Calculated properties

Crystal & Symmetry & System & Theory & Remark & Result & lab value \\
\hline
C4H8Cl2N8Zn & P21/c & at 1.5 GPa & HSE06+D3(BJ) & doubtful & harmonic mean of the directional hole effective masses 5.851 m_0 & - \\
Fe₄PtCo₃ & C2/m & - & SevenNet-0 (machine-learned potential) & without LO-TO splitting & ω_max(Γ) 230 cm⁻¹ & - \\
Ca₃GeO₅ & P4̄3m & -1.5% isotropic strain within the (001) plane & SevenNet-l3i5+D3(BJ) (machine-learned potential) & - & strain-induced change in total energy 1.865 meV atom⁻¹; mean in-plane stress (negative in compression) -1.412 GPa & - \\
Hf₂CoNiSi₂Ge₂ & P1 & P1 chemical order, 50% hetero-pairs & PET-OMat-S (machine-learned potential) & - & formation energy per atom -0.5 eV/atom & - \\
AlBiO3 & C2/m & +1% biaxial strain in the (001) plane & PBEsol & - & volume per atom 12 A^3/atom & - \\
GaBPAs & Pmm2 & - & PET-MAD-S 1.6 (machine-learned potential) & - & volume per atom 17 A^3/atom & - \\
VPd₆In & P4/mmm & - & rVV10 & - & volume per atom 16 A^3/atom & - \\
C₂H₉N₄O₄P & Cc & - & HSE06+D3(BJ) & doubtful & harmonic mean of the directional hole effective masses 4.993 m_0 & - \\
Na₃ReO₄ & Imm2 & - & TASK & doubtful & harmonic mean of the directional hole effective masses 2.305 m_0 & - \\
Zr₄TiTaN₆ & Amm2 & +1% isotropic strain within the (100) plane & PET-MAD-S 1.6 (machine-learned potential) & - & volume per atom 12 A^3/atom & - \\
PuSi₂ & P6/mmm & - & HISS & not the ground state & volume per atom 19 A^3/atom & PuSi2 (I41/amd): volume = 17.99 Å³/atom (diffraction) \\
KAlSiO4 & I-4 & -1% biaxial strain in the (001) plane & optB88-vdW & - & average electron effective mass 0.50 m_0 & - \\
CCl₂F₂ & Fdd2 & pressure: 1 GPa & HSE06+BSE & doubtful: the result may have an error that comes from the set-up or the analysis & lowest bright exciton energy 4.886 eV & - \\
Ga₃Al₂PSb₄ & R3m & - & MACE-MPA-0 (machine-learned potential) & without LO-TO splitting & ω_max(Γ) 334 cm⁻¹ & - \\
Mn₂N & Pbcn & ferromagnetic order & optB88-vdW & - & magnetic moment 1.2 μB per atom & - \\
Li₂HgSiSTe₃ & Cm & - & PBE0-1/3 & - & volume per atom 27 A^3/atom & - \\